DFT results

When Zr₃Cu₅ (No. 4) is calculated with r2SCAN, the density is 7.79 g/cm3, the energy relative to competing phases is 56 meV/atom, the E_coh is 4.69 eV atom⁻¹ and the total density of states (TDOS) at E_F is 0.68 per eV per atom.
We ran r2SCAN on Sc₆Os₇Al₁₆ (No. 225) and found that its rigidity modulus is 86 GPa and its elastic modulus (E) is 217 GPa.
We ran r2SCAN on RhAl₂Si (No. 62) (without spin polarization) and found that its mean atomic volume is 15 Å^3/atom.
We ran r2SCAN on Y₆B (No. 63) and found that its density is 4.50 g/cm3, its energy relative to competing phases is 85 meV/atom, its E_coh is 4.47 eV atom⁻¹ and its total density of states (TDOS) at E_F is 0.88 per eV per atom.
We ran r²SCAN+DMFT at 600 K with J = 0.65 eV and a fixed double counting on Fe₃CoAl₄ (No. 123) (j: 0.65, double counting: fixed, bands: r2scan, kelvin: 600) and found that its percentage of magnetic-ion-derived states at the poorer edge of the DMFT gap E_g, reported as 0 if E_g is zero or set by a wide band is 0.00 %.
When SrAcFeReO₆ (No. 123) is calculated with r²SCAN+U, the maximum atomic magnetic moment μ_max is 3.82 μB and the FM stabilisation energy against the most favourable competing order is -291 meV per magnetic atom.
We ran PBEsol on Sc₇HfO₄N₄ (No. 123) and found that its net magnetic moment μ is 0.0 Bohr magnetons per atom.
We ran optB86b-vdW on KAuTe (No. 194) and found that its mean atomic volume is 31 Å^3/atom. In the lab, KAuTe (P63/mmc) shows a volume of 30.36 Å³/atom (diffraction).
When Au₂MoCO₆ (No. 2) is calculated with r²SCAN+rVV10, the mean atomic volume is 15 Å^3/atom.
When Re2BrCl7 (P21/c) is calculated with r²SCAN+rVV10, the mean atomic volume is 25 Å^3/atom.
When ScSn3Bi5 (P3m1) is calculated with r²SCAN+rVV10, the density is 7.94 g/cm3, the energy relative to competing phases is 82 meV/atom, the E_coh is 3.15 eV atom⁻¹ and the total density of states (TDOS) at E_F is 0.15 per eV per atom.
When CdBeO₂ (No. 113) is calculated with r2SCAN, the density is 6.28 g/cm3, the energy relative to competing phases is 44 meV/atom, the E_coh is 4.71 eV atom⁻¹ and the total density of states (TDOS) at E_F is 0.01 per eV per atom.
We ran r²SCAN+U on Ni(BF₄)F₂ (No. 166) and found that its density is 3.68 g/cm3 and its energy relative to competing phases is 143 meV/atom.
We ran r²SCAN+rVV10 on BaSr₂Pb₂Sn₄ (No. 12) and found that its net magnetic moment μ is 0.0 Bohr magnetons per atom.
We ran r²SCAN+U on Fe₇Mo₃O₁₈ (No. 65) and found that its mean atomic volume is 12 Å^3/atom.
We ran r²SCAN+rVV10 on Sc2MnAlBi (P1) and found that its maximum atomic magnetic moment μ_max is 3.66 μB, its saturation magnetisation μ_0M_s is 0.00 T, its magnitude of the spin polarization at the Fermi level is 0.00 % and its FM stabilisation energy against the most favourable competing order is -67 meV per magnetic atom.
We ran r2SCAN on Mg4Co2Pd5Sb4 (P-42m) and found that its net magnetic moment μ is 0.0 Bohr magnetons per atom.
When Sr2HI2 (P-4m2) is calculated with rev-vdW-DF2 (remark: the magnetic order is undecided), the net magnetic moment μ is 0.2 Bohr magnetons per atom.
When Ni3GeS5 (P21/c) is calculated with r²SCAN+rVV10, the density is 4.57 g/cm3, the energy relative to competing phases is 121 meV/atom, the E_coh is 4.15 eV atom⁻¹ and the total density of states (TDOS) at E_F is 0.38 per eV per atom.
We ran r²SCANh on orthorhombic LaTiO₃ and found that its ΔE_f is -3.6 eV atom⁻¹.
When InN (No. 194) is calculated with r2SCAN, the net magnetic moment μ is 0.0 Bohr magnetons per atom.
When PdGa2Se4 (I4/m) is calculated with r²SCAN+rVV10, the density is 5.70 g/cm3, the energy relative to competing phases is 17 meV/atom and the E_coh is 3.63 eV atom⁻¹.
We ran r2SCAN on Ti7V6N13 (R-3) and found that its ΔE_f is -1.6 eV atom⁻¹.
We ran r2SCAN on CuIrO3 (Cmmm) (remark: the magnetic order is undecided) and found that its maximum atomic magnetic moment μ_max is 0.29 μB, its saturation magnetisation μ_0M_s is 0.07 T and its magnitude of the spin polarization at the Fermi level is 30 %.
We ran r2SCAN on SrAg2S2 (I41/amd) and found that its rigidity modulus is 18 GPa and its elastic modulus (E) is 46 GPa.
We ran r²SCAN+rVV10 on LuAg₃Br₆ (No. 10) and found that its net magnetic moment μ is 0.0 Bohr magnetons per atom.
When Ca₂PdAs (No. 63) is calculated with r2SCAN, the ΔE_f is -0.9 eV atom⁻¹.
We ran r2SCAN on CoSnSi₂ (No. 59) and found that its ΔE_f is -0.2 eV atom⁻¹.
When In₂AlO₄ (No. 166) is calculated with r2SCAN, the net magnetic moment μ is 0.0 Bohr magnetons per atom.
We ran r2SCAN on Ba₃Sb₂P₄ (No. 14) and found that its ΔE_f is -0.9 eV atom⁻¹.
We ran r²SCAN+rVV10 on Pb₃YbSn₂S₈ (No. 1) and found that its rigidity modulus is 16 GPa and its elastic modulus (E) is 41 GPa.
When MgCo₂O₃ (No. 139) is calculated with r²SCAN+U, the ΔE_f is -1.8 eV atom⁻¹.